At the r2SCAN meta-GGA level, TaTiSi₃C₅ in Cm, #8 (-2% strain applied along the [001] axis) shows an atomic volume of 11.5 Å^3/atom.
At the WC level, ordered Sc₀.₂₅Al₀.₇₅N in Amm2, #38 (C2 ordering) (remark: doubtful: it includes the strain energy of another functional's geometry) shows an E − E(Amm2 ordering) of 0.011 meV/atom.
At the r2SCAN meta-GGA level, BaMg₂Si₂O₇ in C2/c, #15 (remark: without LO-TO splitting) shows a top zone-centre optical mode of 1042 cm⁻¹.
According to TASK, KNaTl2Cl8 in I-4 (-1% uniaxial strain along [100]) has a calculated bandgap energy of 3.15 eV.
According to AM05, Hg3S2Te in Cc (Cc order) (remark: doubtful: it includes the strain energy of another functional's geometry) has an E − E(Imm2 ordering) of -0.910 meV/atom.
According to TM, ordered GeS₀.₇₅Te₀.₂₅ in C2/m, #12 (remark: doubtful: it includes the strain energy of another functional's geometry) has a formation energy of -0.16 eV atom⁻¹.
According to DFT (PBEsol), TaMoCo in I4mm (remark: without LO-TO splitting) has a top zone-centre optical mode of 205 cm⁻¹.
According to DFT-LDA, ordered Zr₀.₅Ti₀.₅N in C2, #5 ((010) plane strained biaxially by -3%) has a mean density of states in a window of roughly ±0.4 eV centred on EF of 0.377 states/eV per atom.
According to MACE-MPA-0 (machine-learned potential), NiPd₂Fe in P4/mmm, #123 has a formation energy of -0.07 eV atom⁻¹.
At the HSE06 hybrid DFT level, TaMnSe₅ in P2₁/m, #11 (remark: not the ground state) shows a mean density of states in a window of roughly ±0.4 eV centred on EF of 0.173 states/eV per atom, a spin polarization ratio near the Fermi energy of 63.86 % and a maximum site-projected spin moment of 4.067 μB.
According to HSE06 hybrid DFT, Pt₂In₃ in P3̄m1, #164 (-4.5% uniaxial deformation along [0001], cell otherwise fixed) has a mean density of states in a window of roughly ±0.2 eV centred on EF of 0.181 states/eV per atom.
At the SevenNet-0 (machine-learned potential) level, Sc₂PtAl₄Pb₂ in I4/mmm, #139 shows an elastic stiffness constant C11 of 116.7 GPa, an elastic stiffness constant C12 of 53.08 GPa, an elastic stiffness constant C13 of 56.32 GPa, an elastic stiffness constant C33 of 138.2 GPa and an elastic stiffness constant C44 of -4.45 GPa.
At the DFT (PBEsol) level, ordered In₀.₃₇₅Ga₀.₆₂₅Sb₀.₆₂₅As₀.₃₇₅ in Pmm2, #25 (+1.5% equibiaxial strain in (100), other strain components zero) shows a calculated bandgap energy of 0.00 eV.
According to rSCAN, Nb₂Os₃Sn₂ in R3m, #160 (-1% strain applied along the [0001] axis) has a calculated smallest valence-to-conduction band gap at the same k-point of 0.952 eV.
At the r²SCAN+D4 level, C4N5S3 in P-1 (+2% uniaxial strain along [010]) shows an atomic volume of 13.7 Å^3/atom. Measurements on unstrained C4N5S3 (P-1) find a volume of 13.91 Å³/atom (293 K, diffraction).
At the rev-vdW-DF2 level, Ta₂VS₆ in P3̄1m, #162 shows a calculated density of 5.982 g/cm^3, a mean nearest-neighbour distance of 2.417 Å, a cell parameter a of 5.768 Å, a c-axis lattice parameter of 5.831 Å and an average distance from the V site to its 6 nearest neighbors of 2.406 Å.
At the HLE17 level, K2S5 in C2/m (remark: doubtful) shows an average electron effective mass of 1.58 m_0.
According to HSE06 hybrid DFT, Sr2Mg2ZnHg3Si4 in P1 (Cm order with 39% unlike pairs) has a calculated bandgap energy of 0.00 eV.
At the DFT (PBEsol) level, FePt4Pd4 in I4/mmm shows a mean density of states in a window of roughly ±0.2 eV centred on EF of 0.989 states/eV per atom, a spin polarization ratio near the Fermi energy of -7.64 % and a maximum site-projected spin moment of 3.347 μB.
According to r²SCAN+rVV10, TiPtSe₄ in P2/m, #10 (under 1.5 GPa) has a mean density of states in a window of roughly ±0.2 eV centred on EF of 0.196 states/eV per atom.
At the SevenNet-l3i5 (machine-learned potential) level, MnFe₂PtNi₂ in Pmmm, #47 (remark: doubtful: it relaxed to a cell whose proportions differ from the given one's by over 8%) shows an atomic volume of 12.4 Å^3/atom.
According to mBJ, Ta2O5 in C2/m has a calculated bandgap energy of 4.64 eV. In experiments on Ta2O5 (phase not stated), the band gap is 3.9 eV.
At the DFT (PBEsol) level, HgWO4 in I41/a shows a calculated density of 9.599 g/cm^3, a mean nearest-neighbour distance of 1.907 Å, a cell parameter a of 5.280 Å, a c-axis lattice parameter of 11.13 Å and an average distance from the Hg site to its 8 nearest neighbors of 2.449 Å. Experimentally, HgWO4 (monoclinic, C2/c) has a density of 9.212 g/cm³.
According to HLE17, ordered Ga₀.₄Al₀.₆As₀.₂Sb₀.₈ in Cm, #8 (-1% strain applied along the [010] axis) has a hole effective mass (harmonic mean over directions) of 0.135 m_0.